Computed values

r2SCAN gives Na2ZnS2 [Ibam, No. 72] a volume of 20.9 Å³/atom.
r²SCAN, for the best-conducting or the mean polarisation gives HfTa3Ga2 [Fmm2, No. 42] (remark: above a zero of ε1 at 2.26 eV that is too damped to count) an energy of the lowest plasmon for the best-conducting or the mean polarisation of 19.11 eV.
r2SCAN predicts that Ca3Al2As4 [C2/c, No. 15] has a computed band gap of 1.44 eV.
G0W0@r²SCAN gives Zr4Pd2N [Fd-3m, No. 227] a lifetime of electrons at 2 eV by G0W0 of 4.3 fs, an inelastic mean free path of electrons at 2 eV by G0W0 of 1.2 nm, an inelastic mean free path of electrons at 5 eV by G0W0 of 0.3 nm, a lifetime of holes at 2 eV by G0W0 of 3.7 fs and an inelastic mean free path of holes at 2 eV by G0W0 of 0.8 nm.
r²SCAN, of the electrons alone, at long wavelengths predicts that LaZrSbO6 [P312, No. 149] has a birefringence of 0.136 and a refractive index of 1.971.
r²SCAN+rVV10 predicts that zinc orthoarsenate [P21/c, No. 14] has a volume of 12.1 Å³/atom. Experiment gives Zn3(AsO4)2 (P21/c) a volume of 11.87 Å³/atom (diffraction).
r²SCAN+U predicts that Mg3WO6 [R-3, No. 148] (temperature: 300) has a lattice thermal conductivity along c at 300 K by the Boltzmann equation in r2SCAN+U of 3.43 W/(m K).
r²SCAN+rVV10 predicts that Ba2ZnSb2 [Ibam, No. 72] has a bulk modulus of 37 GPa.